First-principles data

monoclinic zirconia (P2$_{1}$/c, monoclinic); PBEsol (remark: doubtful); enthalpy of formation -3.52 eV/atom [lab value: formation enthalpy -258.5 kcal/mol (monoclinic, 298 K)]
rock salt tin antimonide (Fm$\bar{3}$m, cubic), -1% axial strain in the [001] direction; SCAN; atomic volume 28.4 Å^3/atom [lab value: unstrained SnSb (Fm-3m): volume 28.79 Å³/atom (diffraction)]
TaRu$_{3}$ (Pm$\bar{3}$m, cubic); PET-OMat-S (machine-learned potential); isotropic shear modulus μ (Hill approximation) 113.9 GPa; VRH-averaged elastic modulus E 297.8 GPa; elastic stiffness c11 354.2 GPa; elastic stiffness c12 209.0 GPa; elastic stiffness c44 154.1 GPa; Poisson's ratio (Hill) 0.307
W$_{2}$MoS$_{6}$, sheet; PBEsol; VBM depth below vacuum 5.81 eV
titanium orthosilicate (F222, orthorhombic); WC (remark: doubtful: it includes the strain energy of another functional's geometry); enthalpy of formation -2.87 eV/atom
TaWS$_{4}$ (P$\bar{6}$m2, hexagonal); PBE+D3(BJ); ρ 7.544 g/cm^3; average nearest-neighbor distance ⟨d$_{NN}$⟩ 2.436 Å; unit-cell parameter a 3.228 Å; c lattice constant 12.03 Å; mean distance between the tungsten site and the 6 closest atoms 2.422 Å
Sr$_{2}$IrPdO$_{6}$ (I4/m, tetragonal); PBE; enthalpy of formation -1.51 eV/atom
MgZnO$_{2}$ (P3m1, trigonal), -1.5% (0001) biaxial strain; PBE; E(ε) − E(0) 3.755 meV/atom; average in-plane stress (tensile positive) -3.187 GPa
GaAlPAs (Pmm2), -2.4% uniaxial strain along [010]; PBEsol; unit-cell parameter a 3.936 Å; lattice parameter b 3.841 Å; c lattice constant 5.619 Å; ρ 3.960 g/cm^3; average nearest-neighbor distance ⟨d$_{NN}$⟩ 2.381 Å; shortest bond length from P to its first coordination sphere 2.363 Å
rock-salt CrN (Fm-3m); PBE (remark: not the ground state); B$_{0}$ 201 GPa [lab value: bulk modulus 257 GPa (powder, 300 K, synchrotron X-ray diffraction in a large-volume press)]
Ga$_{4}$Se$_{3}$S (P3m1, trigonal); PBE+D3; computed energy band gap 0.82 eV
ScGa$_{2}$Al$_{3}$N$_{6}$ (P3m1, trigonal); PET-OMat-S (machine-learned potential); B$_{0}$ 171 GPa